First-principles data

When the (110) surface of La-Au-Zn compound La8AuZn2 (space group C2/m, #12) (film thickness 10.0 Å) is calculated with r²SCAN+D3(BJ), the WF is 2.81 eV. We ran LAK on magnesium cadmium zinc selenide (Mg2Cd3ZnSe6) (space group Cm, #8) and found that its computed largest Eg near the Fermi energy is 2.132 eV and its computed occupied-unoccupied gap is 2.132 eV. When a Ga atom occupying an In lattice site in lanthanum indium germanide (La2InGe2) (space group P4/mbm, #127) (site fraction 1/6) is calculated with r2SCAN, the energy of substitution is 0.32 eV. We ran r²SCAN+D3(BJ)+SOC on the (110) surface of Ta5Rh4Pt (space group P4/mmm) (4.0 Å film) and found that its DOS near EF (about ±0.2 eV) is 0.892 states/eV per atom. We ran r2SCAN on Pt2Pd2SiGe (space group P4mm) and found that its a-axis lattice constant is 3.838 Å, its lattice constant c is 6.321 Å, its D_calc is 12.55 g/cc, its mean distance to the closest neighbouring atom is 2.376 Å and its mean nearest-neighbour distance of Pd is 2.338 Å. When a Se atom occupying a S lattice site (next to 3 Hf and 3 Sc) in Sc3HfC2S2 (space group P3m1, #156) (site fraction 1/8) is calculated with PET-MAD-S 1.6 (machine-learned potential), the energy of substitution is 0.81 eV. We ran HISS on the (001) surface of V-W compound V2W5 (space group C2/m, #12) (film thickness 20.6 Å) and found that its computed band gap is 0.00 eV. We ran HSE06 on the Cu-Sn compound CuSn4 (space group Ccce, #68) and found that its formation energy per atom is 0.09 eV atom⁻¹. We ran HSE06 on a Rh atom occupying a Pt lattice site (site 3 of 3) in a sheet of VPt3S2Se6 (16.7% Rh doping) and found that its CBM depth below vacuum is 5.05 eV. We ran PBEsol on a Hg atom occupying a Ga lattice site (11-fold site) in Co-Ga compound Co2Ga3 (space group P-3m1, #164) (16.7% Hg doping) and found that its DOS near EF (about ±0.4 eV) is 0.859 states/eV per atom. When the Co-Pt-Pd-Ni compound Co4Pt3Pd2Ni (space group P4/mmm, #123) is calculated with MACE-MPA-0 (machine-learned potential), the bulk elastic modulus is 205 GPa. When the Ti-Au compound TiAu9 (space group C2/m, #12) is calculated with PBEsol, the DOS near EF (about ±0.4 eV) is 0.456 states/eV per atom. We ran r²SCAN+D3(BJ) on the neutral N vacancy (next to 3 Ca, 1 Ge and 2 Sn) in Ca4Sn3GeN8 (space group R-3m, #166) (32 atoms per supercell, pure elements as reference) (remark: doubtful: it includes the strain energy of another functional's geometry) and found that its defect formation energy is 2.69 eV. When a neutral Sn vacancy (next to 6 Co) in CoCuSn2 (space group P-6m2) (32-atom cell) is calculated with HSE06, the DOS near EF (about ±0.4 eV) is 0.463 states/eV per atom. When the (010) surface of FeAl (space group Imma) (8.0 Å film) is calculated with r2SCAN, the mean distance to the closest neighbouring atom is 2.476 Å, the film thickness t from the outermost nuclear positions is 6.068 Å and the minimum interatomic distance is 2.401 Å. When CdZn4S4Te (space group C2, #5) is calculated with PBEsol, the electron band mass is 0.13 m₀. When the (100) surface of Sc5In2Al (space group I4/mmm) (4.5 Å film) is calculated with HISS (remark: doubtful: it includes the strain energy of another functional's geometry), the surface energy is 1.04 J/m². We ran HLE16 on Mg2Cd3S4Se (space group Imm2, #44) and found that its computed direct gap Eg,dir is 2.923 eV. We ran PBEsol on the In-Sc-Ag-Pd compound In2ScAgPd2 (space group I4mm, #107) and found that its formation energy per atom is -0.51 eV atom⁻¹. When I substituting for S (site 2 of 3) in Sb4S3SeTe2 (space group R3m) (8.33% I) is calculated with HSE06+D3(BJ), the computed largest Eg near the Fermi energy is 0.642 eV and the computed occupied-unoccupied gap is 0.000 eV. When the Mg-Ni-Zn compound Mg4NiZn (space group Fmmm, #69) is calculated with HSE06, the DOS near EF (about ±0.4 eV) is 0.326 states/eV per atom. We ran rSCAN on CdHg2STe2 (space group Imm2, #44) (remark: doubtful: it includes the strain energy of another functional's geometry) and found that its formation energy per atom is -0.33 eV atom⁻¹. We ran HSE06 on the (10-10) surface of Tl2ZrF6 (space group P-3m1) (5.3 Å film) and found that its CBM depth below vacuum is 1.72 eV. When LaIrAl6 (space group P4/mmm) is calculated with TM, the DOS near EF (about ±0.4 eV) is 0.329 states/eV per atom. When Hf6MnVN2 (space group Amm2) is calculated with PBEsol, the bulk elastic modulus is 171 GPa. We ran MACE-MPA-0 (machine-learned potential) on MgLu2TiO6 (space group R-3) and found that its average volume per atom is 11.8 Å³ per atom. When the neutral O vacancy (site 3 of 6) in magnesium gallium aluminum oxide (MgGaAlO4) (space group Cm, #8) (supercell size: 28 atoms) is calculated with HSE06, the computed largest Eg near the Fermi energy is 3.502 eV and the computed occupied-unoccupied gap is 3.502 eV. When a Sb atom occupying a Ge lattice site (site 2 of 2) in Y8Ge5S (space group I-4, #82) (site fraction 1/10) is calculated with HSE06 (remark: doubtful: the cells may differ in a second way, such as a distortion that only some of them made, so their differences needn't come from the stated change), the DOS near EF (about ±0.4 eV) is 0.561 states/eV per atom. We ran HSE06 on the (100) surface of vanadium oxide (VO2) (space group I4/m, #87) (film thickness 5.0 Å) and found that its maximum atom-resolved spin moment is 1.280 Bohr magnetons. We ran r2SCAN on a Hf atom occupying an In lattice site in thortveitite-type In2Si2O7 (site fraction 1/6) (remark: doubtful) and found that its energy of substitution is -3.48 eV. When Pt17AuAg9 (space group I4mm) is calculated with r2SCAN, the DOS near EF (about ±0.4 eV) is 0.930 states/eV per atom. In experiments on CdI2 (P63mc), the smallest direct gap is 3.8 eV (at an unstated temperature, by optical reflectivity, on a single crystal). We ran HSE06+D3 on a sheet of cadmium iodide (CdI2) (space group P-3m1, #164) (number of layers: 1) and found that its computed direct gap Eg,dir is 3.687 eV.